Calculated properties

ZrNiBi [Pmma] was studied in r²SCAN+D3(BJ), where its average DOS within approximately ±0.4 eV of the Fermi level equals 0.613 states/eV per atom. Within HSE06 hybrid DFT, tin replacing palladium in L12 VPd3 (1 in 24) (remark: not the ground state; doubtful) is found to have a net magnetic moment of the simulation cell (spin only) of 15.96 μ_B. Cu substituting for Mn in K2MnSe2 [Ibam] (1 in 6) was studied in HSE06 hybrid DFT (remark: not the ground state), where its calculated largest gap near EF equals 2.033 eV, its calculated energy of the lowest unoccupied state relative to the highest occupied state equals 0.520 eV, its net magnetic moment of the simulation cell (spin only) equals 24 μ_B and its highest spin magnetic moment among all atomic sites equals 4.503 μ_B. D011 nickel trialuminide was studied in r2SCAN meta-GGA, where its average DOS within approximately ±0.4 eV of the Fermi level equals 0.266 states/eV per atom. The (010) surface of La2NiPtO6 [P21/c] (11.3 Å film) was studied in HSE06 hybrid DFT, where its EA equals 4.9 eV. Within rVV10, an isolated sheet of NbSe5 [Cmcm] (1 layer) is found to have a heat of formation of -0.3 eV atom⁻¹. Within r2SCAN meta-GGA, the (100) surface of V9Ir [C2/m] (12.0 Å film) (remark: doubtful: it includes the strain energy of another functional's geometry) is found to have an E_surf of 3.4 J m-2. Within HSE06 hybrid DFT, PuNiC2 [Amm2] is found to have a net magnetization of 1.3 μB/atom. SnSTe [Pmc21] was studied in TASK, where its average DOS within approximately ±0.4 eV of the Fermi level equals 0.116 states/eV per atom. A neutral Br vacancy in Sb4O5Br2 [P21/c] (44-atom cell, from the pure elements) was studied in r2SCAN meta-GGA, where its E_form equals 2.7 eV. Within vdW-DF3-opt1, AlB2NSb2 [Cm] (remark: doubtful: the average over energy may be far from the value at the Fermi level itself, and can even change the other way) is found to have an average DOS within approximately ±0.4 eV of the Fermi level of 0.090 states/eV per atom. Within GGA-PBEsol, nitrogen replacing carbon (next to 2 Hf, 1 Mo and 3 Zr) in HfZr2MoC4 [P-1] (1 in 16) is found to have a substitution energy of -2.0 eV. A (110)-oriented slab of W3GeSi5 (about 9 Å thick) was studied in BEEF-vdW, where its work function equals 4.6 eV. LiLa2FeO6 [R-3] was studied in GW (G₀W₀@HSE06) (remark: not the ground state), where its calculated largest gap near EF equals 3.306 eV and its calculated energy of the lowest unoccupied state relative to the highest occupied state equals 3.306 eV. In experiments on undoped BaPdI4O12 (P1), the band gap is 1.97 eV (UV-vis diffuse reflectance). Tin replacing iodine (site 3 of 4) in BaPdI4O12 [P1] (12.5% Sn) was studied in HSE06 hybrid DFT (remark: doubtful: the cell isn't fully relaxed), where its calculated largest gap near EF equals 1.872 eV, its calculated energy of the lowest unoccupied state relative to the highest occupied state equals 1.872 eV, its net magnetic moment of the simulation cell (spin only) equals 1 μ_B and its highest spin magnetic moment among all atomic sites equals 0.417 μ_B. PbF3 [Fm-3m] was studied in HSE06 hybrid DFT, where its calculated smallest direct gap equals 4.194 eV.